* Zr2NH (space group P3m1): r²SCAN magnetization M 0.00 μ_B/atom
* orthorhombic TlAl$_2$AsO$_6$ (space group Cmcm): r2SCAN+rVV10 magnetization M 0.00 μ_B/atom
* orthorhombic lithium metaphosphate (space group Aem2): HSE06 calculated band gap E$_g$ 7.45 eV
* LuNiGa2 (space group Cmcm): r²SCAN magnetization M 0.00 μ_B/atom
* triclinic CsB$_2$F$_7$ (space group P1): GGA-PBE mean atomic volume 18.0 A^3/atom
* tetragonal YRh$_2$Ge$_2$(114) surface (space group I4/mmm): r²SCAN specific surface energy 1.49 J/m²
* V2SiO4 (space group Fd-3m): the learned potential PET-OMATPES energy of the lowest-lying other structure found minus that of the crystal (machine-learning interatomic potential at its own optimised geometries) 29 meV/atom
* orthorhombic Na$_3$LaSb$_2$ (space group Pmn2$_1$): r2SCAN+rVV10 mean atomic volume 29.7 A^3/atom
* orthorhombic K$_2$TiP$_2$ (space group Ibam): r²SCAN density 2.13 g/cm³, decomposition energy ΔE$_d$ (compound minus competing phases) -21 meV/atom, crystal binding energy relative to isolated atoms 3.46 eV/atom
* rhombohedral NaZn$_4$Sb$_3$ (space group R$\bar{3}$m): r²SCAN density 5.48 g/cm³, crystal binding energy relative to isolated atoms 2.00 eV/atom, density of states at the Fermi level 0.12 per eV per atom
* vacancy-ordered double perovskite cesium titanium(IV) chloride: HSEsol calculated smallest direct band-gap energy E$_g$,dir 3.66 eV, density 3.25 g/cm³, decomposition energy ΔE$_d$ (compound minus competing phases) -68 meV/atom; vs experiment: density 3.28 g/cm³ (298 K)
* cubic potassium hexafluoroarsenate(V) (space group Fm$\bar{3}$m): PBE0 calculated band gap E$_g$ 9.23 eV
* Cs2LiYF6 (space group Fm-3m): an optimally tuned hybrid with spin-orbit coupling calculated band gap E$_g$ 12.28 eV
* triclinic BaBeSi$_2$Te$_6$ (space group P1): r2SCAN+rVV10 mean atomic volume 31.5 A^3/atom
* trigonal GaTeBr (space group P$\bar{3}$m1): r2SCAN+rVV10 density 4.72 g/cm³, decomposition energy ΔE$_d$ (compound minus competing phases) 36 meV/atom, crystal binding energy relative to isolated atoms 2.97 eV/atom; vs experiment: GaTeBr (phase not stated): density 4.83 g/cm³
* orthorhombic BaGa$_2$Ge$_2$ (space group Cmcm): r²SCAN decomposition energy ΔE$_d$ (compound minus competing phases) 20 meV/atom, density of states at the Fermi level 0.11 per eV per atom
* hexagonal GdCo$_3$B$_2$ (space group P6/mmm): GGA-PBE mean atomic volume 11.0 A^3/atom; vs experiment: volume 11.29 Å³/atom (diffraction)
* double perovskite Gd2NiRuO6: a study of an altermagnet's splitting in HSE06 (with r2SCAN+U's k-mesh correction) HSE06 mean altermagnetic band splitting 0.046 eV
* tetragonal RuBi$_4$I$_2$ (space group I4/m): r2SCAN+rVV10 mean atomic volume 34.2 A^3/atom
* cubic Rb$_3$TaTe$_4$ (space group I$\bar{4}$3m): HSE06 calculated smallest direct band-gap energy E$_g$,dir 2.02 eV
* tetragonal cobalt thiogallate (space group I$\bar{4}$): r²SCAN maximum magnetic moment on an individual atom 2.34 μB, net magnetization 0.00 T, energy change from FM to the most stable non-FM ordering -9 meV per magnetic atom
* tetragonal Cs$_2$CuMnCl$_6$ (space group I4/mmm): GGA-PBE maximum magnetic moment on an individual atom 3.59 μB, net magnetization 0.16 T, energy change from FM to the most stable non-FM ordering 7 meV per magnetic atom
* tetragonal Ca$_2$LuRuO$_6$ (space group P4$_2$/n), transition: Néel: r2SCAN fit to orders paramagnetic Curie temperature θ$_p$ by total-energy mapping of magnetic orders -214 K
* orthorhombic MnSnF$_8$ (space group Cmmm): HSE06 calculated smallest direct band-gap energy E$_g$,dir 3.49 eV
* hexagonal ScCo$_5$ (space group P6/mmm): r²SCAN maximum magnetic moment on an individual atom 1.88 μB, net magnetization 1.18 T, magnitude of the spin polarisation P at the Fermi energy 71 %
* ZnRh2O4 (space group Fd-3m): r²SCAN incompressibility 201 GPa
* strontium lanthanum manganese oxide SrLaMn2O5 (space group No. 123): r2SCAN+U magnetization M 0.00 μ_B/atom
* orthorhombic RaBa$_2$Cl$_6$ (space group Immm): r2SCAN+rVV10 density 3.97 g/cm³, decomposition energy ΔE$_d$ (compound minus competing phases) 17 meV/atom, crystal binding energy relative to isolated atoms 4.55 eV/atom
* La2ReO5N (space group Pc): r²SCAN mean atomic volume 15.2 A^3/atom
* cubic Lu$_6$Co$_{23}$ (space group Fm$\bar{3}$m): r²SCAN maximum magnetic moment on an individual atom 2.12 μB, net magnetization 1.00 T, magnitude of the spin polarisation P at the Fermi energy 56 %, energy change from FM to the most stable non-FM ordering 48 meV per magnetic atom
* tetragonal CsAlGeSi$_4$ (space group P4$_2$/mmc): r²SCAN shear elastic modulus 40 GPa, E-modulus 98 GPa
* cesium tantalum telluride CsTaTe2 (space group No. 11): r²SCAN ratio of the DOS at E$_F$ to the average DOS on the emptier side 1.05, avg. density of states g(E) (emptier side) 0.27 per eV per atom